formula  space group  case  experiment  method  volume [A^3/atom]
Li2Cd5  P4/mbm, No. 127  -  -  PET-OMAD-S (machine-learned potential)  19.9
In5GaAs6  Pm, No. 6  -  -  PBE  28.6
Cu2InGaO4  P-3m1  +1.2% biaxial strain in the (0001) plane  -  PBE+D4  12.7
ZrRuN  Pmn2_1, No. 31  -  -  PBE  13.5
VMoSiN  R3m, No. 160  at 1.5 GPa  -  PET-MAD-S 1.6 (machine-learned potential)  11.4
MoAl3  I4/mmm, No. 139  -  MoAl3 (Cm): volume = 15.11 Å³/atom (diffraction)  PBEsol  14.9
ScTaV2Re2  Imm2, No. 44  at 4 GPa  -  CHGNet 0.3.0 (machine-learned potential)  16.0
Co2Pt3Si10  I4/mmm, No. 139  at 1.5 GPa  -  PBEsol  14.3
TiHfCN  R3m, No. 160  -  -  PET-OMat-S (machine-learned potential)  11.1
Pb3Cd3S2Se4  P4mm, No. 99  -  -  PBE  26.2
ScTaAl2  Pmn2_1, No. 31  -2% biaxial strain in the (001) plane  -  PBEsol  18.0
HfNbW2Mo2  Imm2  -  -  PET-MAD-S 1.6 (machine-learned potential)  17.6
L12 Fe3Ni  -  -  -  PBEsol  10.5
K2NaCl3  P3m1, No. 156  P3m1 order with 33% unlike pairs  -  PBE  29.1
SnSiO4  Cmmm, No. 65  +0.5% biaxial strain in the (010) plane  -  PBE  10.3
AlGaO3  R32, No. 155  -  -  PBE  9.4